{"formula": "Hf2CoCu", "sg": "Fm-3m", "xc": "PET-OMat-S (machine-learned potential)", "remark": "without LO-TO splitting", "ω_max(Γ) [1/cm]": 155}
{"formula": "SrPbNb2O8", "sg": "C2/m", "xc": "SevenNet-0 (machine-learned potential)", "volume per atom [Å³/atom]": 18.0}
{"formula": "ordered Sn0.1Si0.3Ge0.6", "sg": "Cm", "case": "P = 2 GPa", "xc": "PET-OMat-S (machine-learned potential)", "lowest optical-branch frequency at the BZ center (negative for an imaginary mode) [1/cm]": 62.74}
{"formula": "NaAlP2SeS5", "sg": "P1", "xc": "r2SCAN+D3(BJ)", "average electron effective mass [mₑ]": 0.56}
{"formula": "ordered Cd0.75Hg0.25S", "sg": "P-43m", "xc": "PET-OMat-S (machine-learned potential)", "directionally averaged lattice thermal conductivity κ_L at 300 K [W/m-K]": 3.591, "mean phonon thermal conductivity κ_ph at 300 K, excluding phonon-isotope scattering [W/m-K]": 3.660}
{"formula": "BaCuZn2", "sg": "R3m", "xc": "WC", "density of states within about 0.2 eV of the Fermi energy [states/eV per atom]": 0.597, "average v_F [10⁵ m/s]": 5.271}
{"formula": "Ca3Si5", "sg": "P-62m", "xc": "mBEEF", "calculated electronic band gap [eV]": 0.00}
{"formula": "Na3CrH6", "sg": "R-3", "xc": "B3PW91", "largest on-site spin moment [Bohr magnetons]": 2.961}
{"formula": "aluminium tetraoxycarbide", "sg": "Cmc21", "case": "+2.25% [001] uniaxial strain, lateral dimensions fixed", "xc": "r2SCAN", "calculated electronic band gap [eV]": 4.18}
{"formula": "Ga2AlB3N2P4", "sg": "Cm", "case": "under biaxial strain of +1.5% in the (001) plane, other dimensions fixed", "xc": "HSE06", "remark": "without LO-TO splitting", "ω_max(Γ) [1/cm]": 919}
{"formula": "face-centered cubic metallic silver", "xc": "PBEsol", "density of states within about 0.2 eV of the Fermi energy [states/eV per atom]": 0.263, "average v_F [10⁵ m/s]": 14.19, "orientationally averaged unscreened plasma frequency [eV]": 9.198, "direction-averaged ρλ [10⁻¹⁶ Ω m²]": 8.357, "experimental value": "plasma energy = 8.88 eV (Drude fit to reflectance)"}
{"formula": "SnGe4C", "sg": "Imm2", "case": "P = 3 GPa", "xc": "SCAN", "density of states within about 0.2 eV of the Fermi energy [states/eV per atom]": 0.128}
{"formula": "strontium zincate", "sg": "Pnma", "xc": "LDA", "remark": "doubtful: this method may have relaxed the cell to another structure than the given one", "volume per atom [Å³/atom]": 12.6, "experimental value": "volume = 13.90 Å³/atom (diffraction)"}
{"formula": "Cu2CdHfSe2Te2", "sg": "Fmm2", "xc": "LDA", "volume per atom [Å³/atom]": 25.3}
{"formula": "ordered Ba0.25Sr0.75S", "sg": "P4/mmm", "xc": "r2SCAN", "volume per atom [Å³/atom]": 29.1}
{"formula": "MgNiO2", "sg": "Pmmm", "case": "-4.5% axial strain in the [001] direction", "xc": "TASK", "largest on-site spin moment [Bohr magnetons]": 1.538}
{"formula": "AuSb", "sg": "Fm-3m", "xc": "SCAN+rVV10", "volume per atom [Å³/atom]": 22.3}
{"formula": "Sn3PtS6Se2", "sg": "P3m1", "case": "-1.2% axial strain in the [11-20] direction", "xc": "r2SCAN+D3(BJ)", "calculated smallest direct gap [eV]": 1.694}
{"formula": "ordered Zn0.5Cd0.25Hg0.25S0.75Se0.25", "sg": "Amm2", "case": "under biaxial strain of +1.5% in the (100) plane", "xc": "PBEsol", "lowest optical-branch frequency at the BZ center (negative for an imaginary mode) [1/cm]": 31.02}
{"formula": "TiSSe", "sg": "P-3m1", "xc": "r2SCAN+D3(BJ)", "formation energy per atom [eV/atom]": -1.45}
{"formula": "ordered Mg0.5Cd0.5O", "sg": "R3m", "case": "P = 4 GPa", "xc": "PBEsol", "remark": "doubtful", "static k value": 8.3}
{"formula": "Hf3CN2", "sg": "P-62m", "case": "fixed Nb3CN2 cell", "xc": "r2SCAN", "out-of-plane (c-axis) ρλ product [10⁻¹⁶ Ω m²]": 5.987}
{"formula": "Ta2Co", "sg": "I4/mcm", "xc": "optB88-vdW", "remark": "doubtful: the average over energy may be far from the value at the Fermi level itself, and can even change the other way", "density of states within about 0.2 eV of the Fermi energy [states/eV per atom]": 0.840}
{"formula": "CaO2", "sg": "C2/c", "case": "-3% biaxial strain in the (001) plane", "xc": "evGW@r2SCAN", "calculated electronic band gap [eV]": 7.39}